DFT results

rev-vdW-DF2 run on Li₂As₃ (C2/m) finished: harmonic average of the effective mass of holes over crystal directions = 0.544 m_0
DFT (PBEsol) run on GaSc₂N₃ (Cm) finished: harmonic average of the effective mass of holes over crystal directions = 0.457 m_0
LDA (VWN) run on ordered W₀.₅Mo₀.₅SSe (P6̄m2) finished: harmonic average of the effective mass of holes over crystal directions = 0.763 m_0
DFT (PBE) run on magnesium sulfide (Fm3̄m), same cell size and shape as MgSe finished: harmonic average of the effective mass of holes over crystal directions = 0.470 m_0
DFT-LDA run on TiHf₂S₆ (C2/m) finished: harmonic average of the effective mass of holes over crystal directions = 0.623 m_0
DFT (PBE) run on LiMnO2 (P-1) finished: harmonic average of the effective mass of holes over crystal directions = 2.122 m_0, largest local magnetic moment (spin contribution) = 3.477 μ_B [experimental value: LiMnO2 (Pmmn): ordered moment 3.69 μB (for Mn, 11 K, neutron powder diffraction)]
DFT (PBE) run on YScGa2N4 (P2/m) finished: harmonic average of the effective mass of holes over crystal directions = 0.637 m_0
DFT (PBE) run on titanium dioxide (C222₁) (remark: doubtful) finished: harmonic average of the effective mass of holes over crystal directions = 1.459 m_0 [experimental value: TiO2 (anatase, I41/amd): hole mass 0.8 m_e (298 K)]
SCAN run on KH2PO3Te (Cm), +1.2% uniaxial strain along [010] (remark: doubtful) finished: harmonic average of the effective mass of holes over crystal directions = 1.538 m_0
PW91 run on ordered LiTa₀.₅Nb₀.₅O₃ (R3) finished: harmonic average of the effective mass of holes over crystal directions = 2.056 m_0
LDA (VWN) run on barium titanate (Pm3̄m), same cell size and shape as PbTiO₃ (remark: doubtful) finished: harmonic average of the effective mass of holes over crystal directions = 1.123 m_0
r2SCAN meta-GGA run on chalcopyrite-type zinc germanium phosphide finished: harmonic average of the effective mass of holes over crystal directions = 0.209 m_0, shear modulus (VRH average) = 55.36 GPa, modulus of elasticity (Hill average) = 136.3 GPa, C11 = 135.6 GPa, C12 = 57.43 GPa [experimental value: hole mass 0.5 m_e (chalcopyrite)]